DFT results

| crystal | space group | experiment | method | remark | theoretical band gap [eV] |
|---|---|---|---|---|---|
| VGaGe | Fdd2 | - | HSE06 hybrid DFT | - | 0.00 |
| LaP3O9 | C2221 | - | HSE06 hybrid DFT | - | 7.51 |
| Hf2O3Se | P4/nmm | - | r2SCAN+rVV10 | - | 2.10 |
| NiTh2S4 | P21 | - | r2SCANh | - | 1.65 |
| SiB2O5 | C2 | - | HSE06 hybrid DFT | - | 7.77 |
| CsGaTe2 | C2/c | - | HSE06 hybrid DFT | - | 2.13 |
| Cu(N2)(PF6) | P213 | - | HSE06 hybrid DFT | - | 5.79 |
| TaCu3Po4 | P-43m | - | DD-r2SCANH with spin-orbit coupling | - | 1.22 |
| Sr2CaWO6 | P21/c | optical gap 3.6 eV (at room temperature, from the onset of optical absorption) | HSE06 hybrid DFT | - | 4.67 |
| BeGa2SnP4 | I-4 | - | r2SCAN+rVV10 | - | 1.26 |
| Gd3O(CO3)3(OH) | C2 | - | HSE06 hybrid DFT | - | 6.31 |
| MgCd2Te3 | Cc | - | HSE06 hybrid DFT | - | 2.15 |
| Al5O6(AsO4) | Pmn21 | - | HSE06 hybrid DFT | - | 5.83 |
| Mg15BeO16 | P42/mmc | - | r2SCAN0 | - | 5.77 |
| Li3AlSb2 | Cmce | - | r2SCAN+rVV10 | - | 1.17 |
| BaSiF6 | R-3m | - | HSE06 hybrid DFT | - | 10.30 |
| Ba2In2O5 | Pbam | Ba2In2O5 (Ima2): optical gap 2.94 eV (at an unstated temperature, by diffuse reflectance spectroscopy, on a polycrystal) | HSE06 hybrid DFT | - | 2.25 |
| ZnAl3SnP5 | P1 | - | HSE06 hybrid DFT | - | 2.15 |
| GdBi31O16Se32 | P1 | - | HSE06 hybrid DFT | - | 1.05 |
| Nb2O2F3 | C2/c | - | HSE06 hybrid DFT | - | 1.02 |
| SrSnTe2 | P-3m1 | - | r2SCAN meta-GGA | - | 0.80 |
| Sr3BiAs3 | P213 | - | HSE06 hybrid DFT | - | 1.49 |
| SrLaZnSbO6 | P-1 | - | HSE06 hybrid DFT | - | 4.30 |
| TaMoTeF15 | P-3 | - | r2SCAN+rVV10 | - | 3.21 |
| ZrTi3N4 | Pm-3m | - | r2SCAN meta-GGA | - | 0.00 |
| GaVO4 | C2/m | - | HSE06 hybrid DFT | - | 3.71 |
| ReCl3 | R-3m | - | r2SCAN+rVV10 | - | 1.01 |
| Ho2Ge2O7 | P41212 | - | r2SCAN meta-GGA | 4f levels left out | 4.64 |
| CaAlCrO4 | P21/m | - | HSE06 hybrid DFT | - | 4.45 |
| Cu2Th3S7 | P21/c | - | HSE06 hybrid DFT | - | 2.21 |
| Hf2Ta2N5 | C2/m | - | r2SCAN meta-GGA | - | 0.00 |
| K2BeS2 | Ibam | - | r2SCAN meta-GGA | - | 3.85 |